First-principles data

Compound  Symmetry  System  Theory  Remark  Theoretical band gap [eV]  experimental value
Hf10In6N (hafnium indium nitride)  No. 162  -  GGA-PBEsol  -  0.00  -
2H delafossite copper gallium oxide  -  under uniaxial strain of +2% in the [0001] direction  GW (G₀W₀@PBEsol)  -  1.95  unstrained CuGaO2 (phase not stated): optical gap = 3.6 eV (direct absorption edge, at F and L points)
Lu2Te3 (lutetium(III) telluride)  No. 166  -  PBEsol+D3  -  0.87  -
intermetallic Mn6ZnSn  No. 187  at the lattice parameters of Mn6ZnGe  PBEsol+DMFT  -  0.00  -
intermetallic NbCu3Al  No. 63  under uniaxial strain of -0.75% in the [001] direction  HSE12  -  0.00  -
intermetallic Sc2AuGa3  No. 156  [0001], [11-20] shear strain component = +5.4%  GGA-PBEsol  -  0.00  -
WCo4NiSi9 (tungsten cobalt nickel silicide)  No. 160  -  HSE06 hybrid DFT  -  0.00  -
Cu4Ge2TeSSe4  Cm  -3% biaxial strain in the (010) plane, other dimensions held  HSE06 hybrid DFT  -  1.01  -
Sr2CuN2O8  No. 12  -  GGA-PBEsol  doubtful: two programs disagree under PBEsol  0.00  -
B1 potassium bromide  -  under uniaxial strain of +1.5% in the [111] direction  DD-RSH-CAM  -  7.61  unstrained KBr (Fm-3m): band gap = 7.4 eV
Ta4V5  I4/mmm  -  SCAN  -  0.00  -
TiNbSe2Te2  No. 156  -  r2SCAN+rVV10  -  0.00  -
Ti4Mn3Ru  Pmmm  -1.6% biaxial strain in the (001) plane  r2SCAN meta-GGA  doubtful  0.00  -
Zn3HgSe2Te2  No. 38  at the lattice parameters of Cd3HgSe2Te2  AM05  doubtful: the gap is so narrow that the bands may be crossed or inverted  0.08  -
scheelite-type SrMoO4  I41/a  at 12 GPa  DSH  -  6.71  -
Ti2Sn2S5Se3  No. 156  at the lattice parameters of Hf2Sn2S5Se3  PBE0-1/3  -  2.29  -
InSbO4 (indium antimonate)  No. 65  at the lattice parameters of BiSbO4  HSE06 hybrid DFT  -  1.02  -
SiSe2  P21/c  -3% uniaxial strain along [010], other dimensions held  HSE06 hybrid DFT  -  3.10  unstrained SiSe2 (phase not stated): band gap = 2.4 eV
BaZrTiO5 (barium zirconium titanium oxide)  No. 15  -  HSE06 hybrid DFT  -  5.20  -
Sn2Cd2Se3Te  No. 12  at a pressure of 1.5 GPa  HSE06 hybrid DFT  -  0.00  -
Bi8Te3 (bismuth telluride)  No. 166  under uniaxial strain of -3% in the [0001] direction  SCAN+rVV10  -  0.00  -
intermetallic V6MoFe  No. 123  -  vdW-DF-C09  -  0.00  -
Co3Pt5  P4/mmm  -  r2SCAN meta-GGA  -  0.00  -
Al4Te2SeS  R3m  -  B1WC  -  1.75  -
Rb3Cs3Cd6AsP5  No. 157  under uniaxial strain of -2.25% in the [1-100] direction  revPBE0  -  1.47  -
Cd3Zn3Se5Te  No. 156  -  SCAN  -  0.86  -
CaSiSe3  No. 221  -  HISS  -  0.00  -
BeMg3S4  I-42m  -  vdW-DF2  -  3.55  -
SrLaRu2Ge2  P4mm  -  HSE06 hybrid DFT  -  0.00  -
211 MAX phase chromium aluminum carbide  -  -  HSE06 hybrid DFT  -  0.00  band gap = 0 eV (a metal, no gap)
Sr2CaO2I2  C2/m  -  RS-DDH  -  5.14  -
Ti2CoVSi2 (titanium cobalt vanadium silicide)  No. 160  -  GGA-PBEsol  -  0.00  -